First-principles data

1. hexagonal boron nitride, uniaxial [1-100] strain of -1.5%: rVV10 (remark: without LO-TO splitting) top zone-centre optical mode 1370 1/cm; vs lab value: unstrained BN (hexagonal, AA' stacking, P63/mmc): highest zone-centre phonon 1367 cm⁻¹ (infrared spectroscopy)
2. hexagonal NbIrGe in P-6m2, hexagonal: vdW-DF-cx (remark: without LO-TO splitting) top zone-centre optical mode 258 1/cm
3. layered hexagonal MgMoN2, +4.5% biaxial strain in (10-10), no Poisson relaxation: hybrid DFT (HSE06) (remark: without LO-TO splitting) top zone-centre optical mode 745 1/cm
4. InGaO3 II, [0001], [11-20] shear strain component = +0.75%: DFT (r2SCAN) (remark: without LO-TO splitting) top zone-centre optical mode 674 1/cm
5. tetragonal Na3H2At in I4/mmm, tetragonal: DFT (r2SCAN) (remark: without LO-TO splitting) top zone-centre optical mode 776 1/cm
6. trigonal Ti4SnS5Se5 in P3m1, trigonal: rVV10 (remark: without LO-TO splitting) top zone-centre optical mode 338 1/cm
7. orthorhombic ordered Si0.5Ge0.25Sn0.25 in Pmm2, orthorhombic: DFT (r2SCAN) (remark: without LO-TO splitting) top zone-centre optical mode 446 1/cm
8. hexagonal Hf4AsC2S in P-6m2, hexagonal: DFT (PBEsol) (remark: without LO-TO splitting) top zone-centre optical mode 585 1/cm
9. tetragonal ZrTiSi in I4/mmm, tetragonal: MACE-MPA-0 (machine-learned potential) (remark: without LO-TO splitting) top zone-centre optical mode 315 1/cm
10. hexagonal NbIrLi in P-62m, hexagonal: DFT (PBEsol) (remark: without LO-TO splitting) top zone-centre optical mode 510 1/cm
11. orthorhombic K2PtS2 in Cmc21, orthorhombic: r²SCAN+D3(BJ)-ATM (remark: without LO-TO splitting) top zone-centre optical mode 356 1/cm
12. tetragonal CaPtZn2 in P4/mmm, tetragonal: optPBE-vdW (remark: without LO-TO splitting) top zone-centre optical mode 240 1/cm
13. rhombohedral potassium hexachloroniobate(V) (KNbCl6) in R-3, rhombohedral, at a pressure of 8 GPa: DFT (r2SCAN) (remark: without LO-TO splitting) top zone-centre optical mode 406 1/cm
14. BaMnSnSb in Cmcm: MACE-MPA-0 (machine-learned potential) (remark: without LO-TO splitting) top zone-centre optical mode 205 1/cm
15. Cu3Au-type Pt3Ni, [110], [001] shear strain component = +6.75%: hybrid DFT (HSE06) (remark: without LO-TO splitting) top zone-centre optical mode 225 1/cm
16. MgBe2SeS2 in Cc, +1.2% uniaxial strain along [001]: DFT (r2SCAN) (remark: without LO-TO splitting) top zone-centre optical mode 550 1/cm
17. tetragonal NaIn3P2Te2 in P-4m2, tetragonal, constrained to the AgIn3P2Te2 lattice: GAM (remark: without LO-TO splitting) top zone-centre optical mode 295 1/cm
18. tetragonal Ti2FeIr2PdAl2 in P-4m2, tetragonal, (001) plane strained biaxially by +2%: DFT (r2SCAN) (remark: without LO-TO splitting) top zone-centre optical mode 369 1/cm
19. AlP3 in R-3m: GFN1-xTB (tight binding) (remark: without LO-TO splitting) top zone-centre optical mode 351 1/cm
20. MnRh in Pm-3m: optPBE-vdW (remark: without LO-TO splitting) top zone-centre optical mode 216 1/cm
21. rhombohedral H4GeNCl3 in R3, rhombohedral, at a pressure of 1 GPa: PBEsol+D3(BJ) (remark: without LO-TO splitting) top zone-centre optical mode 3271 1/cm
22. MgCd2Se2Te in Imm2: DFT (PBEsol) (remark: without LO-TO splitting) top zone-centre optical mode 276 1/cm
23. B1 scandium mononitride, uniaxial [111] strain of +3%: DFT-LDA (remark: without LO-TO splitting) top zone-centre optical mode 307 1/cm; vs lab value: ScN (Fm-3m): highest zone-centre phonon 340.7 cm⁻¹ (film, spectroscopic ellipsometry)
24. orthorhombic ZrAl in Cmcm, orthorhombic, constrained to the ZrSi lattice: DFT (PBEsol) (remark: without LO-TO splitting) top zone-centre optical mode 472 1/cm